Simulation summary

compound, symmetry, case, functional, remark, result, lab value
AgCuCl2, R3m, P = 1.5 GPa, GGA-PBE, -, lowest optical phonon at the zone centre (negative if imaginary) 16.11 cm⁻¹, -
Si2CN4, Aea2, +2.4% isotropic strain within the (001) plane, GFN1-xTB (tight binding), -, "energy relative to the unstrained cell 16.41 meV/atom; mean in-plane stress, positive in tension 7.523 GPa", -
GeSnO2, P4mm, -, rev-vdW-DF2, -, volume 16 Å³/atom, -
Pd7Cu3, C2, -, GGA-PBE, -, mean distance from the Pd site to its 12 nearest neighbours 2.744 Å, -
Si2GeSn, R3m, uniaxial strain ε = +1% along [0001], revTPSS, -, density of states within about 0.2 eV of the Fermi level 0.070 states/eV per atom, -
α-quartz GeO2, -, +2% isotropic strain within the (10-10) plane, GGA-PBE, -, volume 15 Å³/atom, unstrained GeO2 (P3221): volume 13.53 Å³/atom (diffraction)
ZnTe, R3m, -, bond-order (force field), -, volume 27 Å³/atom, ZnTe (F-43m): volume 28.22 Å³/atom (diffraction)
HfWO5, Pmn21, -, MACE-MPA-0 (machine-learned potential), without LO-TO splitting, highest zone-center phonon frequency 859 cm-1, -
Mo2NbN3, P-6, -, SevenNet-0 (machine-learned potential), -, formation energy -0.4 eV/atom, -
Hf2TiSiO8, I-4m2, -, MACE-MPA-0+D3(BJ) (machine-learned potential), -, formation energy -3.4 eV/atom, -
Ga2AlN3, P3m1, "P3m1-ordered, unlike-pair fraction 33%", PET-OMAD-S (machine-learned potential), -, energy relative to the P3m1 order with 17% unlike pairs -0.153 meV/atom, -
Li3Ti8O16, P-4m2, "uniaxial ε_[001] = +3%, ε_⊥ = 0", GGA-PBEsol, -, "density of states within about 0.4 eV of the Fermi level 0.293 states/eV per atom; energy relative to the unstrained cell 5.388 meV/atom; uniaxial stress, positive in tension 5.665 GPa", -
TiZrCu, I4mm, -, GGA-PBEsol, -, volume 17 Å³/atom, -
Ga8As7P, P3m1, -0.8% isotropic strain within the (0001) plane, HSE06@PBE, -, theoretical smallest direct gap 1.446 eV, -
Fe2CoPt2Ru3, Pmm2, -, PET-OMat-S (machine-learned potential), -, shear modulus (Hill average) 127.3 GPa; Young's modulus (Hill average) 297.2 GPa, -
InAlN2, R3m, -, PET-OMat-S (machine-learned potential), without LO-TO splitting, highest zone-center phonon frequency 704 cm-1, -